DFT results

According to DFT-PBE, InGaN2 in R-3m has a calculated band gap of 0.61 eV. When In0.5Ga0.5N (alloy, wurtzite, P63mc) is measured, the band gap is 1.75 eV (film, 295 K, optical absorption).
According to HSE06@PBE, PtSTe in F-43m has a calculated band gap of 1.04 eV.
According to B3LYP, Cd4S3Se in P3m1 (biaxially strained by -0.5% in the (0001) plane) has a calculated band gap of 1.87 eV.
At the GW (G0W0@PBE) level, K2Te in Fm-3m shows a calculated band gap of 3.65 eV.
According to DFT-PBE, FeCo2Pd in P4mm ((110) in-plane biaxial strain of +3.6%, no out-of-plane cell relaxation) has a calculated band gap of 0.00 eV.
According to rev-vdW-DF2, TiSn3S7Se in P3m1 (uniaxial [11-20] strain of -3%) has a calculated band gap of 0.00 eV.
According to HSE06@PBE, LiBiHf2O6 in C2/m (biaxially strained by -0.8% in the (001) plane) has a calculated band gap of 4.25 eV.
According to GW (G0W0@PBE), rutile-type magnesium fluoride has a calculated band gap of 11.12 eV. When it is measured, the band gap is 12.0 eV.